First-principles data

In the lab, CsSnI3 (Pnma) shows a volume of 43.59 Å³/atom (300 K, diffraction). At the PBEsol level, cesium tin triiodide [Cmcm] shows a cell volume per atom of 43.0 Å³ per atom. Measurements on C7H6ClNO4S (P-1) find a = 6.975, b = 8.231, c = 8.789 Å (298 K, on the paper's own axes). At the rVV10 level, C7H6ClNO4S [P-1] (-0.5% uniaxial strain along [001]) (remark: doubtful: the cell may not be fully relaxed) shows a lattice parameter along the a axis of 6.968 angstrom, a lattice parameter b of 8.111 angstrom, a D_calc of 1.814 g/cm3 and a mean transverse strain ε_trans of 0.162 %. According to PBEsol, CaSc₂Zn₆ [P6/mmm] has a theoretical bandgap energy of 0.00 eV. In experiments on ZrS2 (P-3m1), the bulk modulus is 32.7 GPa (powder, synchrotron XRD without pressure medium). At the rVV10 level, zirconium(IV) sulfide [P6₃mc] shows a B0 of 38 GPa. At the HSE06 level, Rb₂AgYF₆ [Fm3̄m] shows a strong-absorption onset (α = 10 μm⁻¹) of 8.272 eV, a R(589 nm) of 3.162 %, an index of refraction n for 589 nm light of 1.433, an imaginary refractive index (589 nm) of 0.000, an index of refraction n for 193 nm light of 1.530 and an imaginary refractive index (193 nm) of 0.021. According to PBEsol, HfTiZr2O2 [P1] (at 6 GPa) has a mean density of states in a window of roughly ±0.4 eV centred on EF of 0.395 states/eV per atom. According to r2SCAN+D3(BJ), Zr₂VS₄Se₂ [P3m1] has a largest local magnetic moment (spin contribution) of 1.213 μB. At the HSE06 level, Pb₃Sn₂MgS₆ [C2/m] shows a heat of formation of -0.64 eV/atom. At the WC level, RbCoGaF₆ [P3̄1c] (remark: doubtful: it includes the strain energy of another functional's geometry) shows a ΔE vs. P312 order of -0.064 meV per atom. At the r2SCAN level, Ti₅WFe₄ [P4/mmm] (4 GPa) shows a lattice parameter along the a axis of 2.946 angstrom, a unit-cell parameter c of 15.12 angstrom, a D_calc of 8.185 g/cm3, a mean nearest-neighbour (NN) spacing of 2.555 angstrom and an average Fe-site bond length (8 nearest neighbors) of 2.542 angstrom. According to SevenNet-0 (machine-learned potential), Tl2SnH5F [I4mm] (remark: doubtful: it relaxed to a cell whose proportions differ from the given one's by over 8%) has a lowest Γ-point phonon frequency excluding acoustic modes (imaginary reported as negative) of -302.7 1/cm. According to AM05, CrPt₅P [P4/mmm] (UUD spin structure) has a theoretical bandgap energy of 0.00 eV.